{"compound": "ordered In0.5Ga0.5N", "space_group": "#166", "method": "PBEsol", "volumetric mass density [g cm⁻³]": 8.077, "average nearest-neighbor distance ⟨dNN⟩ [Å]": 2.187, "cell parameter a [Å]": 3.133, "lattice constant c [Å]": 15.42, "⟨dNN⟩ (In site, 6-fold coordination) [Å]": 2.290}
{"compound": "graphite (carbon)", "space_group": "#194", "system": "sheared by +3.6% between the [11-20] and [0001] axes", "method": "rVV10", "remark": "doubtful: the differences between the cells may be largely numerical noise or rounding; without LO-TO splitting", "highest-frequency Γ mode without LO–TO splitting [cm⁻¹]": 1560, "experimental value": "unstrained C (hexagonal graphite, P63/mmc): highest zone-centre phonon 1588 cm⁻¹ (infrared spectroscopy)"}
{"compound": "Mg5AsP7", "space_group": "#8", "method": "WC", "theoretical Eg (direct) [eV]": 0.522}
{"compound": "PdSi2", "space_group": "#140", "method": "TM", "near-Fermi-level density of states (DOS, window half-width ≈ 0.2 eV) [states/eV per atom]": 0.360}